According to DFT-HSE06, Cl substituting for O in Sr2MnGe2OS6 (space group P-421m) (1 in 4) (remark: not the ground state) has a calculated maximum bandgap in the neighbourhood of the Fermi energy of 2.252 eV, a calculated gap between the highest occupied and lowest unoccupied levels of 0.711 eV, a M_tot per cell of 19 μB and a highest spin moment of any atom of 4.426 μB. Measurements on undoped Sr2MnGe2OS6 (tetragonal, P-421m) find a band gap of 3.51 eV.
According to r2SCAN+SOC, an indium-on-magnesium substitution in Rh2MgSi (space group P4/mmm) (1 in 8) has a mean density of states in a window of roughly ±0.4 eV centred on EF of 0.293 states/eV per atom.
According to r2SCAN+rVV10, a neutral copper vacancy in GaCuCl2I2 (space group P1) (36-atom cell) has a highest spin moment of any atom of 0.155 μB.
At the DFT-PBEsol level, Co4FeGe(100) (space group C2/m) (14.9 Å film) shows a specific surface energy of 2.80 J/m^2.
According to WC, a (001) slab of TaHfSi (about 7 Å thick (on the ordered crystal's own axes)) has a mean density of states in a window of roughly ±0.2 eV centred on EF of 0.595 states/eV per atom.
At the DFT-r2SCAN level, TiWTa5C7 (space group R3m) shows an enthalpy of formation of -0.66 eV atom⁻¹.
At the DFT-PBEsol level, a nitrogen-on-oxygen substitution (3-fold site) in TaEuO4 (space group C2/c) (1 in 16) shows a ΔE_sub of 4.97 eV.
At the PBEsol+U level, a neutral oxygen vacancy in double perovskite ZnUBa2O6 (40-atom cell) shows a M_tot per cell of 2 μB and a highest spin moment of any atom of 0.850 μB.
According to MACE-MPA-0 (machine-learned potential), ScGeSe (space group P4/nmm) has an enthalpy of formation of -1.09 eV atom⁻¹.
According to HSE12s, Mo3TaS7Se (space group P3m1) has a mean density of states in a window of roughly ±0.4 eV centred on EF of 0.169 states/eV per atom.
According to DFT-HSE06, Sn2BaO3 (space group Pca21) has a calculated maximum bandgap in the neighbourhood of the Fermi energy of 2.087 eV and a calculated gap between the highest occupied and lowest unoccupied levels of 2.087 eV.
According to DFT-r2SCAN, Mg2La3Au3Sn (space group Amm2) has a mean density of states in a window of roughly ±0.4 eV centred on EF of 0.602 states/eV per atom.
According to WC, Sr2SbBr(101) (space group I41/amd) (11.6 Å film) has an EA of 1.88 eV.
At the DFT-PBEsol level, Mg substituting for Be in CsBeCuS2 (space group Cmme) (1 in 8) shows a ΔE_sub of -0.59 eV.
At the PET-OMAD-S (machine-learned potential) level, neutral antisite gold on the hafnium sublattice in AlAuHf (space group P-6m2) (36-atom cell, from the pure elements) shows a formation energy E_f of 1.15 eV.
At the DFT-HSE06 level, the (100) surface of VWAsP (space group Pmn21) (9.8 Å film) shows a calculated band gap Eg of 0.00 eV.
According to DFT-PBEsol, a neutral selenium vacancy (site 2 of 3) in a sheet of SnHfSSe3 (24-atom cell) has an ionization energy of 5.82 eV.
According to SCAN+rVV10, PtF4 (space group I41md) has a volume per atom of 12.4 Å³/atom. Experiment gives PtF4 (Fdd2) a volume of 12.71 Å³/atom (293 K, diffraction).
At the HSEsol level, ordered AgCl0.5Br0.5(010) (space group Fmm2) (5.9 Å film) shows a calculated direct gap Eg,dir of 3.266 eV.
At the DFT-HSE06 level, the (110) surface of CaPb (space group P4/mmm) (10.1 Å film) (remark: doubtful) shows a mean density of states in a window of roughly ±0.2 eV centred on EF of 0.347 states/eV per atom.
At the PET-OMAD-S (machine-learned potential) level, In2Rh3Mg (space group Cmmm) shows a lowest zone-centre optic mode frequency (negative when imaginary) of 84.21 cm⁻¹.
At the DFT-r2SCAN level, the (11-20) surface of CsRb4I5 (space group R-3m) (7.8 Å film) shows an ionization energy of 5.29 eV.
According to DFT-HSE06, the (100) surface of Mg3MnO4 (space group I4/mmm) (10.6 Å film) (remark: not the ground state) has a magnetization M of 0.62 μB/atom.
At the DFT-r2SCAN level, InZr5 (space group Cmmm) shows a volume per atom of 22.8 Å³/atom.